Calculated properties

rocksalt europium selenide
functional: r2SCAN+rVV10
unit-cell edge length a: 6.078 Å
experimental value: a = 6.191 Å (298 K)

rhombohedral perovskite cesium germanium iodide, on the r2SCAN+rVV10 structure
functional: G₀W₀@HSE06
calculated minimum direct energy gap: 1.52 eV
experimental value: band gap = 1.63 eV

CaZnOS [P63mc]
functional: MS2
unit-cell edge length a: 3.748 Å
unit cell dimension c: 11.317 Å
experimental value: a = 3.757, c = 11.404 Å

samarium aluminate [Pnma, #62]
functional: MS2
bulk modulus: 199 GPa
experimental value: bulk modulus = 198 GPa (perovskite, isotropic aggregate)

LiCrGe$_2$O$_6$ pyroxene
functional: r2SCAN+U
isotropic shear modulus: 64.1 GPa
aggregate Young's modulus: 161 GPa
isotropic Poisson's ratio: 0.256
C$_{11}$: 203 GPa
C$_{12}$: 85.2 GPa
C$_{13}$: 69.5 GPa

hexagonal close-packed ruthenium
functional: DFT (LDA)
isotropic shear modulus: 225 GPa
aggregate Young's modulus: 561 GPa
isotropic Poisson's ratio: 0.247
C$_{11}$: 661 GPa
C$_{12}$: 219 GPa
C$_{13}$: 206 GPa
experimental value: shear modulus = 173 GPa (hcp), Young's modulus = 412 GPa (approximate), Poisson's ratio = 0.25 (hcp, 298 K, annealed), C11 = 562.6 GPa (hcp), C12 = 188 GPa (hcp, 300 K), C13 = 168.2 GPa (hcp)

fluorite-type strontium chloride
functional: RPBE
high-frequency dielectric constant: 2.75
experimental value: electronic permittivity = 2.86 (single crystal, 300 K, from classical oscillator fit to measured reflectivity, far-infrared reflectivity)

orthorhombic zinc monoantimonide [Pbca, #61]
functional: LAK
average volume per atom: 26.5 Å3/atom
experimental value: volume = 24.41 Å³/atom (diffraction)

neighborite (sodium magnesium fluoride)
functional: LAK
unit-cell edge length a: 5.456 Å
cell parameter along the b axis: 7.567 Å
unit cell dimension c: 5.287 Å
experimental value: a = 5.481, b = 7.634, c = 5.329 Å (50 K, diffraction, on the paper's own axes)

CuAl2-type diiron boride
functional: BLYP
heat of formation: -0.19 eV/atom
experimental value: formation enthalpy = -17 kcal/mol (298 K)

potassium fluoride [Fm-3m, #225]
functional: DFT-HSE06
unit-cell edge length a: 5.368 Å
experimental value: a = 5.347 Å (298 K)

Magnéli phase tetravanadium heptoxide
functional: DFT-PBEsol
heat of formation: -2.42 eV/atom
experimental value: formation enthalpy = -2663.6 kJ/mol, or -2.5097 eV/atom (298 K)

monoclinic CaSi$_2$O$_5$
functional: B3LYP
average volume per atom: 10.2 Å3/atom
experimental value: volume = 10.00 Å³/atom (diffraction)

Ba$_3$Ho$_2$P$_4$S$_{16}$ [Pbcn, #60], on the r2SCAN structure
functional: CAM-B3LYP
remark: 4f levels left out
calculated minimum direct energy gap: 6.35 eV

pseudo-hollandite TlCr$_5$Se$_8$
functional: DFT-HSE06
calculated minimum direct energy gap: 1.07 eV

rutile tin dioxide
functional: PET-OMAD, Reuss's bound at 300 K, on a structure that the potential relaxed and DFT didn't
bulk modulus: 171 GPa
experimental value: bulk modulus = 203 GPa (polycrystal, ultrasonic)

Mn$_4$Nb$_2$O$_9$ [P-3c1, #165]
functional: PBE+D3
remark: D3 may have made this false
calculated band gap E$_g$: 1.50 eV

rocksalt lithium chloride
functional: r2SCAN+rVV10
unit-cell edge length a: 5.080 Å
experimental value: a = 5.14 Å (298 K)

Bi12TiO20 [I23]
functional: r2SCAN0
isotropic shear modulus: 31.2 GPa
aggregate Young's modulus: 80.6 GPa
isotropic Poisson's ratio: 0.292
C$_{11}$: 135 GPa
C$_{12}$: 29.3 GPa
C$_{13}$: 29.3 GPa
experimental value: C11 = 112 GPa (295 K, piezoelectric resonance), C12 = 26 GPa (295 K, piezoelectric resonance)

LaAu$_2$Ge$_2$ [I4/mmm, #139]
functional: B3LYP
heat of formation: -0.58 eV/atom

strontium hexaboride [Pm-3m, #221]
functional: LAK
heat of formation: -0.52 eV/atom
experimental value: formation enthalpy = -50.4 kcal/mol, or -0.312 eV/atom (298 K)

full-Heusler Rh$_2$MnSn
functional: vdW-DF2
heat of formation: -0.28 eV/atom

Na2CdGe2S6 [Cc]
functional: optB88-vdW
unit-cell edge length a: 7.271 Å
cell parameter along the b axis: 12.721 Å
unit cell dimension c: 11.672 Å
angle between the a and c axes: 98.34 degrees

chromium(II) orthosilicate [Fddd, #70]
functional: revPBE+D3
remark: D3 may have made this false
average volume per atom: 10.7 Å3/atom
experimental value: volume = 10.89 Å³/atom (diffraction)